Simulation summary

* (101) ordered Rb2S0.5Se0.5 surface (space group P4/mmm, #123), film thickness 9.0 Å: HISS ionisation energy 3.67 eV
* ZnTeMoO6 (space group P21212), sheet, 1 layer: HSE06+D3 ionisation energy 8.73 eV
* (11-20) Ga5N2P2Sb surface (space group R3m, #160), film thickness 5.5 Å: GGA-PBEsol ionisation energy 4.56 eV
* (110) AuCa2N surface (space group Cmcm, #63), film thickness 3.4 Å: r²SCAN+D4 ionisation energy 2.66 eV
* (11-20) ordered In0.25Al0.75P0.5Sb0.5 surface (space group P3m1, #156), film thickness 8.3 Å: HSE ionisation energy 5.49 eV
* (11-20) TlY2CsSe4 surface (space group P-6m2, #187), film thickness 4.1 Å: HSEsol ionisation energy 5.76 eV
* (010) ZnBa2AsSb surface (space group P21/m, #11), film thickness 11.5 Å: r²SCAN ionisation energy 3.65 eV
* (010) NiBaGe surface (space group Pnma, #62), film thickness 4.2 Å: r²SCAN ionisation energy 2.55 eV
* Zn2Ge3O8, (100) film, about 10 Å thick (on the ordered crystal's own axes), with Cu for the outermost Zn: r²SCAN ionisation energy 6.62 eV
* H3OBr, neutral vacant Br site in a sheet, 35-site supercell: HSE (remark: doubtful) ionisation energy 4.44 eV
* (11-20) Al2GaB2As5 surface (space group R3m, #160), film thickness 7.5 Å: GGA-PBEsol ionisation energy 5.16 eV
* (100) ordered Mg0.4Cd0.6Te surface (space group I-4m2, #119), film thickness 9.2 Å: r²SCAN ionisation energy 5.78 eV
* (001) HgFr2F2Cl2 surface (space group I4/mmm, #139), film thickness 8.0 Å: optPBE-vdW ionisation energy 5.64 eV
* ordered Hf0.5Zr0.5S0.5Se1.5 (space group Cm, #8), ultrathin sheet, 2 ML: r²SCAN+D3(BJ) (remark: doubtful) ionisation energy 6.04 eV
* SbAsTe3 (space group Pnma, #62), ultrathin sheet, 2 ML: rVV10 ionisation energy 5.02 eV
* (100) RaLi2SiS4 surface (space group I-42m, #121), film thickness 6.6 Å: N12 ionisation energy 5.60 eV
* (010) PdBa2PH surface (space group P21/m, #11), film thickness 6.6 Å: LDA ionisation energy 2.95 eV
* (110) HgBaKSb surface (space group F-43m, #216), film thickness 8.7 Å: GGA-PBEsol ionisation energy 3.12 eV
* roterbärite (BiPdCuSe3), (001) face, film thickness 6.7 Å: r²SCAN+D3(BJ)-ATM ionisation energy 5.30 eV
* (110) La2Si2O7 surface (space group C2/m, #12), film thickness 11.4 Å: HSE ionisation energy 6.40 eV
* (10-10) MgCa2S3 surface (space group P-3m1, #164), film thickness 10.1 Å: MS0 ionisation energy 5.26 eV
* NaMn3O6 (space group C2/m), (010) surface, 12.6 Å film: HISS ionisation energy 5.82 eV
* (100) CuLi5O4 surface (space group P-1, #2), film thickness 13.2 Å: GGA-PBEsol ionisation energy 4.28 eV
* (010) Au2Ag2AsF surface (space group Fdd2, #43), film thickness 7.1 Å: GAM ionisation energy 5.49 eV
* (10-11) RaAs2O6 surface (space group P-31m, #162), film thickness 7.0 Å: HISS ionisation energy 7.74 eV
* ZrSe2 (space group R-3m, #166), ultrathin sheet, 2 ML: TASK ionisation energy 6.06 eV [lab value: ZrSe2 (P-3m1): ionisation energy 6.12 eV (single crystal, (001) face, photoemission)]
* BiSF, ultrathin sheet: WC (remark: doubtful) ionisation energy 7.00 eV
* Mg2V3O8 (space group C2/m), (100) surface, 9.8 Å film: HSE (remark: doubtful: the cell isn't fully relaxed) ionisation energy 4.64 eV
* WAlO4 (space group P21/c), (010) surface, 9.0 Å film: HISS ionisation energy 5.45 eV
* (100) Al2Ga3InP6 surface (space group C2, #5), film thickness 5.9 Å: r²SCAN+D3(BJ)-ATM ionisation energy 5.77 eV
* CaSnTeO6 (space group P312), (11-20) surface, 7.9 Å film: GGA-PBEsol ionisation energy 6.93 eV
* CaBiS2Br (space group C2/m), (100) surface, 13.2 Å film: vdW-DF3-opt2 ionisation energy 5.77 eV